We ran r2SCAN on PtPdSi2 (010) (Pmn2_1, #31) (16.7 Å film) and found that its work function Φ is 4.97 eV.
We ran PET-OMat-S (machine-learned potential) on Na4Pd3AuPb4 (C222, #21) and found that its volume per atom is 23.5 Å³/atom.
When NaLiCl2 (110) (P4/mmm, #123) (10.7 Å film) is calculated with PBEsol, the IP is 6.75 eV.
When Ag2Cd (001) (Immm, #71) (9.0 Å film) is calculated with PBEsol (remark: doubtful: it includes the strain energy of another functional's geometry), the surface energy σ is 1.10 J m⁻².
We ran r2SCAN on Hf3CoPd2Ge3 (Amm2, #38) and found that its volume per atom is 16.2 Å³/atom.
We ran PBE on TiS (P-6m2, #187) and found that its density of states within about 0.4 eV of the Fermi energy is 0.348 states/eV per atom.
We ran PBE on selenium at the phosphorus position in KTiPBr2 (P-6m2, #187) (1 in 7) (remark: doubtful: it includes the strain energy of another functional's geometry) and found that its ΔE_sub is -1.36 eV.
We ran PET-MAD-S 1.6 (machine-learned potential) on CuAg3 (Pm-3m, #221) and found that its volume per atom is 16.0 Å³/atom.
We ran r2SCAN on GeSi4C4Sn (P3m1, #156) and found that its density of states within about 0.4 eV of the Fermi energy is 0.126 states/eV per atom.
We ran PBEsol on WC-type NbN (11-20) (10.3 Å film) and found that its work function Φ is 4.15 eV. When NbN (phase not stated) is measured, the work function is 3.92 eV.
When NiAs-type MgTe (10-10) (11.0 Å film) is calculated with PBE, the calculated direct band gap is 1.609 eV. In experiments on bulk MgTe (F-43m), the band gap is 3.5 eV (quoted in the Experimental column of Table 1).
When a neutral Si vacancy (site 1 of 3) in Ge2Si3C5 (R3m) (40-atom cell) is calculated with PBEsol (remark: doubtful), the cell spin magnetic moment is 0.250 μ_B and the maximum site-projected spin moment is 0.092 μ_B.
We ran PBEsol on MoNi4 (110) (I4/m, #87) (8.1 Å film) (remark: doubtful: it includes the strain energy of another functional's geometry) and found that its surface energy σ is 2.89 J m⁻².
We ran PBE on Sc2CuAg (Fm-3m, #225) and found that its enthalpy of mixing ΔH_mix from the Pm-3m end members ScAg and ScCu is 24.11 meV per atom, its ν (Hill average) is 0.326, its speed of sound (longitudinal, polycrystalline) is 4.769 km/s, its isotropic aggregate V_S is 2.423 km/s and its θ_D from the mean sound velocity is 304.0 K.
When CuPt-ordered Ga2PAs (11-20) (5.9 Å film) is calculated with r2SCAN, the IP is 5.44 eV.
We ran WC on a neutral germanium-site vacancy in GeS (R3m, #160) (32-atom cell) and found that its calculated occupied-unoccupied gap is 0.000 eV.